rubidium titanium chloride (Rb3Ti2Cl9) [Cmc2_1], (021) slab, Rb termination above Cl, from the bulk band edges; r²SCAN+U+rVV10; VBM depth below vacuum: 5.14 eV
lanthanum iridium silicide (LaIr3Si7) [R-3c], (0001) slab, La termination above 3 Si, from the bulk band edges; HSE06; VBM depth below vacuum: 3.18 eV
SrCaSn intermetallic [Pnma], (100) slab, Sr termination above Ca, from the bulk band edges; r2SCAN; VBM depth below vacuum: 2.31 eV
cadmium beryllium selenide (Cd3BeSe4) [P-43m], (210) slab, Se termination above 2 Cd, from the bulk band edges; r²SCAN+rVV10; VBM depth below vacuum: 6.18 eV
CuC2NH2Br(01-1) surface [P-1], H termination above Br, from the bulk band edges; HSE06; VBM depth below vacuum: 5.45 eV
Rb2MoS4 [Pnma], (001) surface, ending in Rb over 2 S, from the bulk band edges; r²SCAN+rVV10; VBM depth below vacuum: 5.17 eV
SmFe3(BO3)4 [R32], (11-23) surface, ending in O (out of BO) over half a plane of B, Sm, half a plane of O, O, O, half a plane of Fe, BO, 2 O, half a plane of O and Fe, from the bulk band edges; HSE06 (remark: 4f levels left out); VBM depth below vacuum: 7.76 eV
Sb2Se3 [Fdd2], (100) surface, ending in Sb over Se, from the bulk band edges; r²SCAN+rVV10; VBM depth below vacuum: 4.42 eV [experiment: Sb2Se3 (orthorhombic, Pbnm setting, Pnma): ionisation energy 5.13 eV ((100) face, XPS valence band edge and secondary electron cut-off)]
Cu2CdGeSeS3(010) surface [Cm], a half layer of CuS termination above CuS, from the bulk band edges; r2SCAN; VBM depth below vacuum: 5.64 eV
Ba2Cu2O5 [Pna21], (110) surface, ending in O (out of BaO) over Cu, Ba, half a plane of O, Ba (out of BaO) and BaO, from the bulk band edges; HSE06; VBM depth below vacuum: 4.78 eV
In8As7P(110) surface [F-43m], In4As4 termination above In4As3P, from the bulk band edges; r²SCAN+rVV10; VBM depth below vacuum: 5.12 eV
monoclinic magnesium wolframate(011) surface, O termination above Mg, from the bulk band edges; HSE06; VBM depth below vacuum: 7.39 eV